Calculated properties

Cu4 Rh1 Zn5 (P4/mmm)
functional: r2SCAN meta-GGA
density of states within about 0.2 eV of the Fermi level: 0.261 states/eV per atom

magnesium sesquicarbide (C2/m), (010) slab, 14.0 Å thick layer
functional: DFT (PBEsol)
surface energy: 0.79 J/m2

Al2 Mo1 Ni9 (P4/mmm), Fe-for-Ni substitution (Fe_Ni) (site 3 of 4), 1/36 substitution
functional: r2SCAN meta-GGA
lattice constant a: 3.568 Å
lattice constant c: 10.55 Å
mean distance from the doped site to its 12 nearest neighbours: 2.525 Å
change in volume per atom: 0.415 %

Mn3 Ni2 (P4/mmm), (001) slab, 7.6 Å thick layer
functional: HSE06 hybrid DFT
work function: 3.77 eV

Ag2 Ba3 Sn2 (C2/m), (010) slab, 4.9 Å thick layer
functional: DFT (PBEsol)
surface energy: 0.63 J/m2

Ba3 O9 Sc1 Ta2 (P-3m1), neutral interstitial O (O_i), periodic cell with 30 atoms
functional: r2SCAN meta-GGA
largest shift of a host atom: 1.008 Å

Li6 Nb2 O6 P1 (P1), middle dopant pair
functional: BEEF-vdW
remark: doubtful: the moment doesn't fit the electron count, so bands are partly filled on this k-mesh
net spin moment of the cell: 0.666 μB
largest spin moment on one atom: 0.245 μB

Ge1 Hf2 (I4/mcm), Al-for-Ge substitution (Al_Ge), 1/8 substitution
functional: DFT (PBEsol)
density of states within about 0.4 eV of the Fermi level: 0.518 states/eV per atom

SnO2 (Pnma)
functional: r2SCAN+D3(BJ)
volume: 13.5 Å³/atom
lab value: SnO2 (P42/mnm): volume 11.92 Å³/atom (diffraction)

Ni2 V3 (I4/mmm)
functional: MACE-MPA-0 (machine-learned potential)
elastic constant C44: 102.3 GPa
Poisson's ratio (Hill average): 0.385
longitudinal speed of sound in a polycrystal: 5.542 km/s
transverse speed of sound in a polycrystal: 2.393 km/s
elastic Debye temperature: 349.3 K

Sc6 Se8 Zr1 (I4/mmm), neutral interstitial Zr (Zr_i), 30-atom cell, chemical potentials of the pure elements
functional: DFT (PBEsol)
remark: doubtful
defect formation energy: 0.31 eV

C1 Ca1 N1 Ni1 (P4/nmm)
functional: MACE-MPA-0 (machine-learned potential)
remark: without LO-TO splitting
top optical phonon: 1327 cm-1

Ag2 Au3 Ba3 (P21/m), Pd-for-Ag substitution (Pd_Ag), 1/8 substitution
functional: DFT (PBEsol)
substitution energy: -0.32 eV

Cu4 Sc3 Si2 (P-62m)
functional: MACE-MPA-0 (machine-learned potential)
volume: 15.6 Å³/atom

Hg1 In4 Se1 Te2 (P2/m), Ga-for-Hg substitution (Ga_Hg), 1/4 substitution
functional: DFT-LDA
density of states within about 0.4 eV of the Fermi level: 0.349 states/eV per atom

calcium metavanadate (C2/c), (001) slab, 8.3 Å thick layer
functional: r2SCAN+D3(BJ)
electron affinity: 4.13 eV

C40 NbSi2 (P6422), (11-20) surface, 4.0 Å film
functional: DFT-LDA
density of states within about 0.2 eV of the Fermi level: 0.629 states/eV per atom

scheelite-type calcium molybdate, Ni-for-Mo substitution (Ni_Mo), 1/4 substitution
functional: optB88-vdW
calculated widest gap near the Fermi level: 1.339 eV
calculated gap between filled and empty levels: 0.340 eV
lab value: undoped CaMoO4 (tetragonal scheelite, I41/a): band gap 3.79 eV (powder, UV-vis diffuse reflectance)

tantalum diarsenide (I4/mmm)
functional: PET-OMat-S (machine-learned potential)
bulk modulus: 125 GPa

La2BiO2 (I4/mmm), Ru substituting for Bi, 1 in 5
functional: HSE06 hybrid DFT
remark: doubtful: it includes the strain energy of another functional's geometry
substitution energy: 3.74 eV

Sn3Ge7Si2 (Cm), As substituting for Ge (site 3 of 7), 1 in 21
functional: MS0
remark: doubtful: it includes the strain energy of another functional's geometry
substitution energy: 0.49 eV

KAgCO3 (Ibca), N substituting for O (4-fold site), 1 in 12
functional: SevenNet-0+D3(BJ) (machine-learned potential)
substitution energy: 3.61 eV

Ag1 Mg1 Se4 Zn2 (I-42m)
functional: r2SCAN meta-GGA
lattice constant a: 5.641 Å
lattice constant c: 12.27 Å

delta-lithium aluminate, neutral Al monovacancy (V_Al), periodic cell with 40 atoms
functional: MS-B86bl
net spin moment of the cell: 3.001 μB
largest spin moment on one atom: 0.589 μB